Computed values

According to DFT (PBEsol), TiMoN (I41md) has a mean density of states in a window of roughly ±0.2 eV centred on EF of 0.830 states/eV per atom.
According to TM, Mg3RuPd2Pb3 (P-62m) has a mean density of states in a window of roughly ±0.2 eV centred on EF of 0.502 states/eV per atom.
According to MS2, D019 Fe3Ge (-1.2% biaxial strain in the (0001) plane) has a mean density of states in a window of roughly ±0.2 eV centred on EF of 0.473 states/eV per atom, a spin polarisation in the vicinity of the Fermi level of -17.48 %, a maximum local spin moment of 2.225 μ_B, a strain-induced change in total energy of 4.213 meV atom⁻¹ and an average in-plane stress (σxx + σyy)/2 (tensile > 0) of -5.652 GPa. Measurements on unstrained Fe3Ge (hexagonal kagome, Mn3Sn type, P63/mmc) find an ordered moment of 2 μB (for Fe).
At the r2SCAN meta-GGA level, MgSiB4 (P6/mmm) (on the lattice of MgAlB4) shows a mean density of states in a window of roughly ±0.2 eV centred on EF of 0.139 states/eV per atom.
At the optPBE-vdW level, Hf2ReMn3 (R-3m) shows a mean density of states in a window of roughly ±0.2 eV centred on EF of 0.821 states/eV per atom, a spin polarisation in the vicinity of the Fermi level of 28.09 % and a maximum local spin moment of 1.269 μ_B.
At the HSE06 hybrid DFT level, Al4N2AsSb (Pmm2) shows a mean density of states in a window of roughly ±0.2 eV centred on EF of 0.135 states/eV per atom.
According to r2SCAN meta-GGA, Ti2FeN (P63/mmc) (on the lattice of Hf2FeN) has a mean density of states in a window of roughly ±0.2 eV centred on EF of 0.863 states/eV per atom, a spin polarisation in the vicinity of the Fermi level of 2.13 %, a maximum local spin moment of 2.966 μ_B and a mL (most magnetic element) of 0.045 μ_B.
According to DFT (PBEsol), BaPtN (P4_2/mmc) has a mean density of states in a window of roughly ±0.2 eV centred on EF of 0.282 states/eV per atom, a polycrystalline shear modulus in the Voigt-Reuss-Hill approximation of 45.67 GPa, a Hill Young's modulus EH of 119.7 GPa, a single-crystal elastic constant C11 of 272.7 GPa, a single-crystal elastic constant C12 of 57.09 GPa and a single-crystal elastic constant C13 of 54.69 GPa.
According to r²SCAN+D3(BJ), Ga5N2PSb2 (R3m) has a mean density of states in a window of roughly ±0.2 eV centred on EF of 0.133 states/eV per atom.
According to TPSS, Sb4SSe5 (C2/m) (-3.6% biaxial strain in the (001) plane, other dimensions held) has a mean density of states in a window of roughly ±0.2 eV centred on EF of 0.145 states/eV per atom.
According to HSE06 hybrid DFT, InAg2Sn4 (C2/m) (on the lattice of PdAg2Sn4) has a mean density of states in a window of roughly ±0.2 eV centred on EF of 0.364 states/eV per atom.
At the HSE06 hybrid DFT level, ZrAu6Al (P4/mmm) shows a mean density of states in a window of roughly ±0.2 eV centred on EF of 0.408 states/eV per atom.
At the PBEsol+SOC level, HfNiSi3 (Cmmm) shows a mean density of states in a window of roughly ±0.2 eV centred on EF of 0.190 states/eV per atom.
According to r²SCAN+rVV10, Cu3Si (Fm-3m) has a mean density of states in a window of roughly ±0.2 eV centred on EF of 0.212 states/eV per atom and an average vF of 11.41 10⁵ m/s.
According to DFT-LDA, Mo2VSi2 (P4/mbm) (on the lattice of Ti2VSi2) has a mean density of states in a window of roughly ±0.2 eV centred on EF of 0.927 states/eV per atom.
According to DFT-LDA, V5Ir (Cmmm) has a mean density of states in a window of roughly ±0.2 eV centred on EF of 0.800 states/eV per atom.
At the DFT (PBEsol) level, Pt2Pd5 (C2/m) (-1% biaxial strain in the (001) plane) shows a mean density of states in a window of roughly ±0.2 eV centred on EF of 1.902 states/eV per atom, a strain-induced change in total energy of 2.204 meV atom⁻¹ and an average in-plane stress (σxx + σyy)/2 (tensile > 0) of -2.451 GPa.
According to vdW-DF3-opt2, Zr2CrAg (P4/mmm) (-2% biaxial strain in the (001) plane) has a mean density of states in a window of roughly ±0.2 eV centred on EF of 1.015 states/eV per atom and an average vF of 3.029 10⁵ m/s.
At the WC level, LaMn2GeSi (I4mm) (+0.5% biaxial strain in the (001) plane) shows a mean density of states in a window of roughly ±0.2 eV centred on EF of 0.622 states/eV per atom, a spin polarisation in the vicinity of the Fermi level of -10.52 %, a maximum local spin moment of 1.839 μ_B, a spin-orbit-induced magnetic anisotropy energy (positive for an easy axis) of 0.368 meV atom⁻¹, a K_MCA (> 0 for an easy axis) of 3.460 MJ/m³ and a mL (most magnetic element) of 0.044 μ_B.
At the r²SCAN+D3(BJ) level, orthorhombic Ti3Sn (-1.5% biaxial strain in the (001) plane) shows a mean density of states in a window of roughly ±0.2 eV centred on EF of 0.841 states/eV per atom, a strain-induced change in total energy of 6.702 meV atom⁻¹ and an average in-plane stress (σxx + σyy)/2 (tensile > 0) of -4.251 GPa.
At the r2SCAN meta-GGA level, U2Pd2Sn (P4/mbm) (remark: doubtful: the cell isn't fully relaxed) shows a mean density of states in a window of roughly ±0.2 eV centred on EF of 1.178 states/eV per atom, a spin polarisation in the vicinity of the Fermi level of 49.32 % and a maximum local spin moment of 2.504 μ_B. Experiment gives it an ordered moment of 2 μB (for U, 10 K, neutron diffraction).
At the vdW-DF level, Lu2NiIrAl4 (Amm2) shows a mean density of states in a window of roughly ±0.2 eV centred on EF of 0.525 states/eV per atom.
At the r²SCAN+rVV10 level, NiSe2 (P6_3mc) shows a mean density of states in a window of roughly ±0.2 eV centred on EF of 0.413 states/eV per atom.
According to r2SCAN meta-GGA, Hf5Cd4Al (P4/mmm) (+1% biaxial strain in the (001) plane) has a mean density of states in a window of roughly ±0.2 eV centred on EF of 0.839 states/eV per atom and an average in-plane stress (σxx + σyy)/2 (tensile > 0) of 0.905 GPa.
According to r²SCAN+rVV10, 1T-NbSe2 has a mean density of states in a window of roughly ±0.2 eV centred on EF of 0.607 states/eV per atom and an average vF of 4.513 10⁵ m/s.
According to r2SCAN meta-GGA, Ta4Au (Fmmm) (-0.8% biaxial strain in the (001) plane) has a mean density of states in a window of roughly ±0.2 eV centred on EF of 0.937 states/eV per atom, a strain-induced change in total energy of 1.928 meV atom⁻¹ and an average in-plane stress (σxx + σyy)/2 (tensile > 0) of -1.797 GPa.
At the LDA (VWN) level, TaTcIrIn (P4_2/mmc) shows a mean density of states in a window of roughly ±0.2 eV centred on EF of 0.166 states/eV per atom.
At the HSE06 hybrid DFT level, SnCdTeSe (P4/mmm) shows a mean density of states in a window of roughly ±0.2 eV centred on EF of 0.131 states/eV per atom.
According to r²SCAN+rVV10, PtTiMoS6 (P3m1) (on the lattice of PtSnMoS6) has a mean density of states in a window of roughly ±0.2 eV centred on EF of 0.227 states/eV per atom.
At the DFT (PBEsol) level, Mn4NiAl5 (P4/mmm) (+2% biaxial strain in the (100) plane) shows a mean density of states in a window of roughly ±0.2 eV centred on EF of 0.509 states/eV per atom, a spin polarisation in the vicinity of the Fermi level of -33.15 %, a maximum local spin moment of 2.305 μ_B, a strain-induced change in total energy of 7.916 meV atom⁻¹ and an average in-plane stress (σxx + σyy)/2 (tensile > 0) of 5.102 GPa.
At the DFT-LDA level, CrB-type ZrSi (+2.25% uniaxial strain along [100], other dimensions held) shows a mean density of states in a window of roughly ±0.2 eV centred on EF of 0.270 states/eV per atom, an average vF of 4.698 10⁵ m/s, a strain-induced change in total energy of 6.221 meV atom⁻¹ and a uniaxial stress (tension positive) of 5.200 GPa.
According to r2SCAN meta-GGA, TiNb2Mn3 (P4/mmm) has a mean density of states in a window of roughly ±0.2 eV centred on EF of 0.529 states/eV per atom, a spin polarisation in the vicinity of the Fermi level of -47.28 % and a maximum local spin moment of 0.517 μ_B.